How well do first-principles methods describe chalcopyrite CuAlS2?

Melting point
- experiment: 1570 K
- experiment: 1575 K
- calculated, GGA-PBEsol: 1302 K

Bulk modulus
- experiment: 94 GPa (chalcopyrite)
- experiment: 99 GPa (300 K, X-ray diffraction under pressure)
- calculated, RPA, on the r²SCAN structure: 81.5 GPa
- calculated, revTPSS: 85.3 GPa
- calculated, revPBE+D3: 92.2 GPa
- calculated, optB86b-vdW: 85 GPa
- calculated, HSE: 80.9 GPa
- calculated, PBEsol, Reuss's bound at 300 K, on the crystal relaxed again in that: 87.9 GPa
- calculated, SCAN: 89.6 GPa
- calculated, DFT-LDA: 98.6 GPa
- calculated, GGA-PBEsol: 90.75 GPa
- calculated, rVV10: 80.1 GPa
- calculated, PET-OMAD-S (machine-learned potential): 87.4 GPa
- calculated, PBE0: 81.8 GPa
- calculated, r²SCAN: 88 GPa
- calculated, GGA-PBE: 80 GPa

Band gap
- experiment: 3.45 eV
- experiment: 3.46 eV (chalcopyrite)
- experiment: 3.5 eV (chalcopyrite, direct)
- experiment: 3.49 eV (chalcopyrite, 300 K, direct, electroreflectance)
- calculated, GGA-PBEsol: 1.73 eV
- calculated, revPBE: 1.60 eV
- calculated, mBEEF: 2.52 eV
- calculated, HSEsol: 3.07 eV
- calculated, r²SCAN+D3(BJ): 2.26 eV
- calculated, vdW-DF2: 1.40 eV
- calculated, r²SCAN: 2.28 eV
- calculated, PBE+D3(BJ): 1.76 eV
- calculated, mBJ: 2.53 eV
- calculated, PBE0: 3.85 eV
- calculated, DD-r²SCANH with spin-orbit coupling: 3.47 eV
- calculated, GGA-PBE: 1.65 eV
- calculated, LDA (VWN): 1.70 eV
- calculated, LMBJ: 2.50 eV